Measurements on CsPbBr1.5Cl1.5 (alloy, Pnma) find a band gap of 2.6 eV (diffuse reflectance). According to PBEsol, Pb2Cs2Cl3Br3 (space group No. 115) has a theoretical direct band gap of 1.845 eV.
According to PBEsol, TiSnPb2O6 (space group No. 99) (P = 6 GPa) has an a-axis lattice constant of 3.957 Å, a length of lattice vector c of 7.999 Å, a ρ_calc of 8.974 g/cm³, a ⟨d_NN⟩ of 2.071 Å, a distance from tin to the closest atom in its first coordination shell of 1.993 Å and a longest Sn–neighbour distance in the first coordination sphere of 2.161 Å.
According to LDA, CuAl3 (space group Pm-3m) has an electronic density of states near the Fermi level (within about 0.2 eV) of 0.352 states/eV per atom and a mean Fermi speed of 12.21 10⁵ m/s.
At the PBE level, HfZrO4 (space group No. 65) (in the unit cell of ZrTiO4) shows a theoretical band-gap energy of 3.81 eV.
At the PBEsol level, PbZnCdGeO6 (space group No. 146) shows a heat of formation of -1.31 eV/atom.
At the PBE level, scandium tantalate (space group No. 65) (remark: doubtful) shows an average electron effective mass of 0.87 m₀.
At the rigid-ion Morse (force field) level, TiZrSr2O6 (space group No. 123) shows a V/N of 13.2 Å3/atom.
According to PBEsol, TaNbSi2 (space group No. 25) (P = 2.5 GPa) has an electronic density of states near the Fermi level (within about 0.4 eV) of 0.459 states/eV per atom.
At the PBE level, a sheet of Bi2Se3 (+1% biaxial strain in its plane) shows a conduction band minimum below the vacuum level of 5.25 eV.
According to PBEsol, Al2Ga (space group No. 139) has a V/N of 16.6 Å3/atom.
At the PET-OMat-S (machine-learned potential) level, WTa3Si8 (space group No. 5) (remark: doubtful) shows a heat of formation of -0.20 eV/atom.
At the MACE-MPA-0 (machine-learned potential) level, TiCaO2S (space group No. 123) shows a heat of formation of -2.55 eV/atom.
At the PBEsol level, Fe3N4 (space group No. 227) shows a heat of formation of 0.00 eV/atom.
At the MACE-MPA-0+D3(BJ) (machine-learned potential) level, Rh2O3 (space group R-3c) (+1.5% biaxial strain in the (10-10) plane) shows a V/N of 10.9 Å3/atom.
Experimentally, unstrained LaAlO3 (cubic, Pm-3m) has a = 3.792 Å (cubic cell). Experimentally, unstrained LaAlO3 (pseudocubic perovskite, R-3c) has a density of 6.51 g/cm³ (single crystal, 298 K). According to r2SCAN, cubic lanthanum aluminate (+1.6% strain applied along the [111] axis) has an a-axis lattice constant of 3.797 Å, a ρ_calc of 6.490 g/cm³, a ⟨d_NN⟩ of 2.052 Å, a distance from aluminum to the closest atom in its first coordination shell of 1.898 Å, a longest Al–neighbour distance in the first coordination sphere of 1.898 Å and an average Poisson strain of -0.287 %.
According to PBEsol, GaIn2P3 (space group No. 156) has a ρ_calc of 4.596 g/cm³, a ⟨d_NN⟩ of 2.447 Å, an a-axis lattice constant of 4.053 Å, a length of lattice vector c of 9.964 Å and a mean distance between the gallium site and the 4 closest atoms of 2.421 Å.